crystal; space group; system; method; remark; result; experimental value
C2H6Zn; P21/c; at 4 GPa; HSE06+BSE; -; "binding energy E_bind of the lowest momentum-direct exciton 0.902 eV; energy of the first bright exciton 5.004 eV; n at 589 nm including e–h interaction 2.038"; -
Fe5Co3; I4/mmm; -; HSE06; -; atomic volume 11.9 Å^3/atom; -
Rh2FeHf3; P4/mmm, tetragonal; -; PBEsol; -; atomic volume 16.3 Å^3/atom; -
PbZn2Y2; P4/mbm, tetragonal; -; LDA; -; calculated band gap 0.00 eV; -
Sr2PbB3P3O15; C2; +1% uniaxial strain along [100]; r2SCAN; -; "total energy per atom referenced to zero strain 0.407 meV atom⁻¹; axial stress under uniaxial loading (tensile positive) 1.414 GPa"; -
IrSrGe3; I4mm, tetragonal; -; optB88-vdW; -; N(E) within ~0.2 eV of E_F 0.335 states/eV per atom; -
monoclinic silver antimony disulfide; C2/c, monoclinic; +1.2% biaxial strain in the (100) plane; HSE06@PBE; -; calculated minimum direct band gap 2.317 eV; unstrained AgSbS2 (miargyrite, C2/c): band gap = 1.7 eV
Ru6Mn3CrNb2; C2/m, monoclinic; -; r2SCAN; -; net magnetic moment μ 1.13 μB/atom; -
MnN2Se2; P-3m1, trigonal; -; HSE06; -; net magnetic moment μ 0.60 μB/atom; -
Al4InAs4Sb; I-4m2, tetragonal; at 2 GPa; r2SCAN; -; atomic volume 24.5 Å^3/atom; -
SnIn2S; I-42d, tetragonal; +4.5% biaxial strain in the (001) plane; r2SCAN; -; out-of-plane strain ε_⊥ for the (001) orientation -5.311 %; -
Na2BrI; P4/mmm, tetragonal; -; PBEsol+D3; -; atomic volume 28.6 Å^3/atom; -
TiCuBaH6; F-43m, cubic; +1% uniaxial strain along [111]; LDA; -; "N(E) within ~0.2 eV of E_F 0.769 states/eV per atom; spin polarization near E_F 95.61 %; largest atomic spin magnetic moment 0.813 μB"; -
beta-PbO; Pbcm; +2% uniaxial strain along [010]; r2SCAN; -; calculated minimum direct band gap 2.692 eV; unstrained PbO (P4/nmm): smallest direct gap = 2.84 eV (300 K, optical absorption)
W7Ti2; P-3m1, trigonal; +3.6% uniaxial strain along [1-100]; PBEsol; -; "N(E) within ~0.2 eV of E_F 0.661 states/eV per atom; total energy per atom referenced to zero strain 13.15 meV atom⁻¹; axial stress under uniaxial loading (tensile positive) 7.766 GPa"; -
AgTiF6; P-1, triclinic; -; PBEsol; -; largest atomic spin magnetic moment 0.600 μB; -
tin tetrahydride; I-43m, cubic; -; SCAN+rVV10; -; ΔE_f 0.28 eV atom⁻¹; -
Zn5MgS6; C222, orthorhombic; -2% uniaxial strain along [001]; GW (G0W0@PBEsol); -; "calculated minimum direct band gap 3.416 eV; optical transition energy (median) 7.535 eV"; -
CuLi3F6; R3, rhombohedral; -; PBEsol+DMFT; -; "largest paramagnetic-state d-shell local moment at long times 1.789 μB; largest equal-time local magnetic moment of any d shell 1.838 μB"; -
BiAg4; C2/m, monoclinic; -; PBEsol; without LO-TO splitting; highest Γ-point phonon frequency 133 1/cm; -
CuCo3W2; R-3m, rhombohedral; -; PET-OMat-S (machine-learned potential); -; "arithmetic mean of the Voigt and Reuss shear moduli 117.5 GPa; Young's modulus (Voigt–Reuss–Hill average) 302.4 GPa; C11 407.3 GPa; C12 164.6 GPa; C13 146.6 GPa; C33 395.8 GPa"; -
Fe2TiSr3O9; P4/mmm, tetragonal; -0.8% uniaxial strain along [110]; r2SCAN; -; "N(E) within ~0.4 eV of E_F 0.108 states/eV per atom; spin polarization near E_F 24.58 %; largest atomic spin magnetic moment 3.404 μB; total energy per atom referenced to zero strain 0.714 meV atom⁻¹; axial stress under uniaxial loading (tensile positive) -2.243 GPa"; -
PdCaGe; P21/c, monoclinic; -; MACE-MPA-0 (machine-learned potential); -; ΔE_f -0.79 eV atom⁻¹; -
LaTaN2O; P4mm; -; LDA; -; calculated minimum direct band gap 0.886 eV; LaTaN2O (alloy, Imma): band gap = 2.0 eV (optical measurement)
cubic perovskite VPbO3; -; -; LDA+U; -; atomic volume 11.3 Å^3/atom; VPbO3 (P4mm): volume = 13.45 Å³/atom (90 K, diffraction)
AlCoNO; Pmc21, orthorhombic; -; PBEsol; not the ground state; "N(E) within ~0.2 eV of E_F 0.745 states/eV per atom; spin polarization near E_F -48.57 %; largest atomic spin magnetic moment 2.406 μB"; -
NiMn3; P-4m2, tetragonal; on the lattice of Mn3Rh; BEEF-vdW; -; "N(E) within ~0.4 eV of E_F 1.157 states/eV per atom; largest atomic spin magnetic moment 2.594 μB"; -
BiCa4S2Cl; I4/mmm, tetragonal; -; WC; -; calculated minimum direct band gap 1.096 eV; -
alpha-elemental nitrogen; Pa-3, cubic; at 1 GPa; LDA; doubtful; m_h* (harmonic average over directions) 5.865 m₀; -
Al2CuPt2CoTa2; P-4m2, tetragonal; -; PBEsol; -; ΔE_f -0.44 eV atom⁻¹; -
fcc argon; -; at 3 GPa; SCAN; -; CBM effective mass 0.50 m₀; Ar (solid, Fm-3m) at ambient pressure: electron mass = 0.5 m_e (from Wannier series of Xe impurity, impurity exciton spectra)
AuIrMo; P21/m, monoclinic; -; HSE06; -; minimum optical phonon frequency ω_min at the Γ point (imaginary modes negative) 78.31 1/cm; -